{"compound": "Ba2PbSbO6", "space_group": "R-3", "method": "r²SCAN", "volume [Å³/atom]": 15.5}
{"compound": "Sc3Ti2GeSi4", "space_group": "Cmcm", "method": "GGA-PBE", "volume [Å³/atom]": 17.0}
{"compound": "K2O (potassium oxide)", "space_group": "Pnma", "method": "r²SCAN", "volume [Å³/atom]": 19.8, "observed": "K2O (Fm-3m): volume 22.22 Å³/atom (diffraction)"}
{"compound": "GdBiI6", "space_group": "R-3", "method": "r²SCAN+rVV10", "volume [Å³/atom]": 41.5}
{"compound": "Zn3H2Cl4", "space_group": "Fdd2", "method": "r²SCAN", "volume [Å³/atom]": 23.8}
{"compound": "AuAlSiTe4", "space_group": "C2", "method": "r²SCAN+rVV10", "volume [Å³/atom]": 31.3}
{"compound": "Rb2NaTlF6", "space_group": "Fm-3m", "method": "r²SCAN", "volume [Å³/atom]": 17.0}
{"compound": "Mg4O(SO4)3", "space_group": "P-43m", "method": "r²SCAN", "volume [Å³/atom]": 23.7}
{"compound": "Ni3In2", "space_group": "Pmma", "method": "r²SCAN", "volume [Å³/atom]": 15.1}
{"compound": "CsCu2I2Br", "space_group": "Cmcm", "method": "r²SCAN", "volume [Å³/atom]": 33.9}
{"compound": "Cs2Ba3I8", "space_group": "R-3m", "method": "GGA-PBE", "volume [Å³/atom]": 68.8}
{"compound": "Ba2ZrSi2O8", "space_group": "P4bm", "method": "r²SCAN", "volume [Å³/atom]": 15.3}